Q: What does TPSS give for SnTi2O6 (C2) (+1.5% biaxial strain in the (001) plane, other dimensions held)?
A: The calculated smallest direct gap is 3.840 eV.

When CuCl (F-43m) is measured, the band gap is 3.4 eV.
Q: What does revPBE give for copper(I) chloride (Fm-3m)?
A: The calculated smallest direct gap is 1.552 eV.

Q: What does HSE06@PBE give for GaBNP (P-6m2) (-0.5% biaxial strain in the (0001) plane)?
A: The calculated smallest direct gap is 1.313 eV.

Task: estimate the HSE06 result for NaLiCu2Se2 (P4mm).
Answer: calculated smallest direct gap 1.534 eV

Task: estimate the HSE06@PBE result for a sheet of BiSbSeTe2 (+1.6% uniaxial strain in its plane, at right angles to a shortest lattice vector).
Answer: calculated smallest direct gap 1.364 eV

Q: What does PBE give for ordered SnPtS3.5Se0.5 (Cm) (-3% uniaxial strain parallel to [010])?
A: The calculated smallest direct gap is 0.897 eV.

In experiments on unstrained Ba2YNbO6 (Fm-3m), the band gap is 3.8 eV (powder, diffuse reflectance).
Task: estimate the PBE result for cubic double perovskite BYNO ((111) in-plane biaxial strain of +1%, no out-of-plane cell relaxation).
Answer: calculated smallest direct gap 2.949 eV

Task: estimate the HSE06 result for pyrochlore Lu2Ti2O7 (Fd-3m).
Answer: calculated smallest direct gap 4.287 eV

Q: What does HSE06 give for K2VSbO6 (Fm-3m) (9 GPa)?
A: The calculated smallest direct gap is 2.528 eV.

Q: What does PBE give for PbSn2C3 (P3m1) (-3% uniaxial strain parallel to [0001]) (remark: doubtful: the gap is so narrow that the bands may be crossed or inverted)?
A: The calculated smallest direct gap is 0.129 eV.

Task: estimate the r2SCAN+SOC result for PbGeSi4N8 (I-4).
Answer: calculated smallest direct gap 2.263 eV

Task: estimate the rev-vdW-DF2 result for Ga6N5As (R32) (4.5 GPa).
Answer: calculated smallest direct gap 0.268 eV

Measurements on Al2CdS4 (tetragonal, I-4) at ambient pressure find a band gap of 4.2 eV (approximate).
Q: What does HSE06@PBE give for Al2CdS4 (Fd-3m) (1.5 GPa)?
A: The calculated smallest direct gap is 3.527 eV.

Task: estimate the r2SCAN+D3(BJ) result for ordered MgGe0.5Si0.5O3 (R3) ((0001) in-plane biaxial strain of -3.6%, no out-of-plane cell relaxation).
Answer: calculated smallest direct gap 6.425 eV

Task: estimate the HSE06@PBE result for ordered LiTa0.5Nb0.5O3 (R-3) (shear strain of +1.5% between the [11-20] and [1-100] directions).
Answer: calculated smallest direct gap 4.824 eV

Q: What does PBE0@PBE give for ordered Si0.5Ge0.5 (C2/m) (biaxially strained by -1.5% in the (100) plane)?
A: The calculated smallest direct gap is 1.984 eV.

Task: estimate the LAK result for ordered KTa0.5Nb0.5O3 (R3m) (biaxially strained by -4.5% in the (11-20) plane).
Answer: calculated smallest direct gap 2.798 eV

Q: What does PBEsol give for Ag2VNbO6 (Fm-3m)?
A: The calculated smallest direct gap is 0.350 eV.

Q: What does B3LYP give for cubic K2TeCl6 (Fm-3m) (at 2 GPa)?
A: The calculated smallest direct gap is 3.796 eV.

Task: estimate the HSE06@PBE result for InCl (Cmcm).
Answer: calculated smallest direct gap 1.524 eV

As measured, unstrained Li3VO4 (Pmn21) has an optical gap of 3.87 eV (single crystal, UV-visible transmission edge).
Q: What does r2SCANh give for Li3VO4 (Pmn21) (+0.75% biaxial strain in the (001) plane)?
A: The calculated smallest direct gap is 5.324 eV.

Q: What does GW (G0W0@PBE) give for cubic perovskite potassium cadmium fluoride?
A: The calculated smallest direct gap is 8.018 eV.

Task: estimate the PBE result for LuAP (C2/m).
Answer: calculated smallest direct gap 4.466 eV

Task: estimate the r²SCAN result for KYSn2O6 (P4/mmm).
Answer: calculated smallest direct gap 2.975 eV

Task: estimate the r²SCAN result for Ba3Sn2 (P43212) (-0.5% uniaxial strain parallel to [001]).
Answer: calculated smallest direct gap 0.783 eV

Q: What does PBE give for ordered In0.4Sc0.2Al0.4N (R3m) (at the lattice parameters of In2GaAl2N5)?
A: The calculated smallest direct gap is 1.192 eV.

Task: estimate the LDA result for ordered SnS1.5Se0.5 (P21/m) (biaxially strained by -2.25% in the (001) plane).
Answer: calculated smallest direct gap 0.590 eV

Q: What does LDA give for Pb3ZrTi2O9 (P4mm) (biaxially strained by +2.25% in the (001) plane)?
A: The calculated smallest direct gap is 2.223 eV.

Measurements on In0.5Ga1.5O3 (alloy, monoclinic beta-Ga2O3 type (dominant), C2/m) find a band gap of 4.55 eV (film).
Task: estimate the HSE06@PBE result for ordered In0.5Ga1.5O3 (Cm) (+0.8% uniaxial strain parallel to [001]).
Answer: calculated smallest direct gap 3.297 eV

Experimentally, unstrained SnS2 (CdI2 type, P-3m1) has a smallest direct gap of 2.88 eV (single crystal, forbidden direct transitions, optical absorption).
Task: estimate the LDA result for 2H-SnS2 (P-3m1) (+1% biaxial strain in the (0001) plane).
Answer: calculated smallest direct gap 1.201 eV

Q: What does HSE06@PBE give for lithium zinc niobate (P4122)?
A: The calculated smallest direct gap is 5.061 eV.

Task: estimate the HSE06@PBE result for Ga2AlAs3 (Imm2) (+1.6% biaxial strain in the (001) plane).
Answer: calculated smallest direct gap 1.362 eV